InAl$_{4}$GaAs$_{6}$ [P3m1] | PET-MAD-S 1.6+D3(BJ) (machine-learned potential) | second-order elastic constant C$_{44}$ 29.68 GPa | highest Γ-point phonon frequency of the simulation cell 392.0 1/cm | energy of mixing ΔE$_{mix}$ (reference states: InGa$_{5}$As$_{6}$ and InAl$_{5}$As$_{6}$, both in space group P3m1) 0.375 meV atom⁻¹
InGaNSb [P3m1], (11-20) surface, 7.7 Å film | PBEsol | average nearest-neighbor distance 2.133 Å | distance between the top and bottom atomic planes of the slab 7.320 Å | minimum distance between any two atoms 1.853 Å
zinc-blende GaP [F-43m] | PBE+D3 | volume 20.8 A^3/atom [experimental value: volume = 20.24 Å³/atom (diffraction)]
MoSeS [Pm], atomically thin sheet, thickness 1 layer | PBEsol | calculated E$_{g}$^dir 1.606 eV
TiO, film with its surfaces parallel to the (10$\bar{1}$1) planes, roughly 7 Å in thickness, outermost O sites occupied by S | HSE03 | calculated E$_{g}$ 0.00 eV
TiNiGe [Pnma] | MACE-MPA-0+D3(BJ) (machine-learned potential) | volume 13.6 A^3/atom
VCoSi [F$\bar{4}$3m] | r2SCAN+rVV10 | formation energy from the elements -0.54 eV atom⁻¹
ordered In$_{0.5}$Ga$_{0.5}$Sb$_{0.5}$As$_{0.5}$ [P3m1], Se at the Sb position (SeSb), 11.1% Se substitution | LDA | average DOS within approximately ±0.4 eV of the Fermi level 0.153 states/eV per atom
CsLuS2 [P63/mmc], (11-20) surface, 3.9 Å film | PBEsol | surface formation energy 0.40 J/m²
MgPtZn [Imma] | PBE | average DOS within approximately ±0.4 eV of the Fermi level 0.288 states/eV per atom
CaFe$_{2}$Si$_{4}$O$_{12}$ [C2] | r²SCAN (remark: not the ground state) | a-axis lattice constant 9.673 Å | b 8.825 Å | length of lattice vector c 5.280 Å
ordered In$_{0.2}$Ga$_{0.6}$Al$_{0.2}$As [Cm], neutral vacancy on the Ga sublattice (VGa) (site 3 of 3), 30-atom simulation cell | vdW-DF-cx | largest atomic spin magnetic moment 0.203 μ_B
L21 ScAu$_{2}$In | r²SCAN | a-axis lattice constant 6.745 Å | mass per unit volume 11.99 g/cm³ | average nearest-neighbor distance 2.921 Å | minimum distance between any two atoms 2.921 Å [experimental value: a = 6.692 Å]
Ge$_{2}$Sb$_{2}$Se$_{5}$ [P$\bar{3}$m1] | r2SCAN+rVV10 | CBM effective mass 0.16 m_e
LaCuSbO(100) [P4/nmm], film thickness 8.2 Å | PBE | WF 2.89 eV
Rh [Fm-3m], Fe substituting for Rh, 12.5% Fe | LAK | average DOS within approximately ±0.4 eV of the Fermi level 1.154 states/eV per atom | spin polarization P close to the Fermi level -0.84 % | M$_{tot}$ per cell 8.56 μ_B | largest atomic spin magnetic moment 3.519 μ_B
LiP5 [Pna21] | MACE-MPA-0 (machine-learned potential) | formation energy from the elements -0.19 eV atom⁻¹
InTe [P6$_{3}$/mmc] | PBE+D3 | calculated E$_{g}$ 0.20 eV [experimental value: InTe (P63/mmc): band gap = 2.1 eV (film, 1 layer, scanning tunnelling spectroscopy)]
ordered Ge$_{1.5}$Si$_{1.5}$N$_{4}$ [P$\bar{6}$], neutral H interstitial ($\mathrm{H_{i}}$), 28-atom supercell, referenced to the pure elements | r2SCAN+D3(BJ) (remark: doubtful: it includes the strain energy of another functional's geometry) | formation energy E$_{f}$ 3.15 eV
Ba$_{3}$Al$_{3}$Si$_{2}$Ge [R32] | r2SCAN+rVV10 (remark: doubtful: it includes the strain energy of another functional's geometry) | formation energy from the elements -0.51 eV atom⁻¹
Ta$_{6}$Mo(001) [C2/m], film thickness 21.7 Å | PET-OMat-S (machine-learned potential) | surface formation energy 2.69 J/m²
TiSnS$_{3}$Se [P3m1], Sb at the S position (SbS) (site 1 of 3), (0001)-oriented, in-plane biaxial strain of +1.6%, 1 of 12 sites doped | r2SCAN+rVV10 (remark: doubtful: it includes the strain energy of another functional's geometry) | ΔE$_{sub}$ 2.37 eV
InAlTe3 [R-3], (0001) surface, 6.5 Å film | PBE+D3(BJ) (remark: doubtful: it includes the strain energy of another functional's geometry) | surface formation energy 0.28 J/m²
NaFeO2 [R-3m], (11-20) surface, 5.7 Å film | LDA | WF 3.53 eV